Computed values

Calculations on Zr₃BeB₃N [R3m] with r2SCAN yield a K0 of 223 GPa.

Calculations on AgIn₂SbTe₂ [I-4m2] with r²SCAN+rVV10 yield a K0 of 45 GPa.

With r2SCAN, we obtain for LuS2 [P-1] a K0 of 55 GPa.

With r2SCAN, we obtain for Y3Sc4Se8 [R-3m] a K0 of 75 GPa.

Calculations on LuAlO₃ [Pnma] with r2SCAN yield a K0 of 221 GPa.

Calculations on HfTaCP [Pnnm] with PBEsol yield a K0 of 228 GPa.

Calculations on La₄NdRu₄As₂P₂O₆ [I4/mmm] with r2SCAN yield a K0 of 89 GPa.

Calculations on W₅Mo₄Re₃C₁₂ [Amm2] with r2SCAN yield a K0 of 401 GPa.

With r2SCAN, we obtain for Zn₂BiSb₃ [P4₁] a K0 of 42 GPa.

Calculations on CdZnInOF5 [Cmm2] with r²SCAN+rVV10 yield a K0 of 112 GPa.

Calculations on CrAlB [Cmcm] with r2SCAN yield a K0 of 206 GPa.

With r2SCAN, we obtain for Sc₃GeS₂ [Immm] a K0 of 94 GPa.

Calculations on KMn₇O₁₂ [Im-3] with r2SCAN yield a K0 of 212 GPa.

Calculations on antifluorite Ir₂P with r2SCAN yield a K0 of 303 GPa. Experiment gives Ir2P (Fm-3m) a bulk modulus of 306 GPa (cubic anti-fluorite (CaF2-type), 300 K, synchrotron powder XRD in diamond anvil cell).

With r²SCAN+rVV10, we obtain for HgZn₂Se₃ [I-4m2] a K0 of 63 GPa.

With r²SCAN+rVV10, we obtain for HgIn₂Se₄ [P-42m] a K0 of 37 GPa.

Calculations on La₃Ga₂AlCr₂O₁₂ [I4₁/acd] with r2SCAN yield a K0 of 164 GPa.

With PBEsol, we obtain for LiIr2SnGe2 [P63/mmc] a K0 of 156 GPa.

With r2SCAN, we obtain for Ni₃PdSi₄ [Pm] a K0 of 176 GPa.

Calculations on NiBe₂Al₄ [Cmcm] with r2SCAN yield a K0 of 120 GPa.

Calculations on zircon-type ScVO4 [I41/amd] with r2SCAN yield a K0 of 165 GPa. Experimentally, ScVO4 (I41/amd) has a bulk modulus of 178 GPa (zircon, 300 K, high-pressure powder XRD).

Calculations on Ca₃InO₂ [P6₃/mmc] with r2SCAN yield a K0 of 73 GPa.

With r2SCAN, we obtain for Zn2SbAs [Pca21] a K0 of 63 GPa.

With PBEsol, we obtain for SrLa2B15H2 [I4/mmm] a K0 of 128 GPa.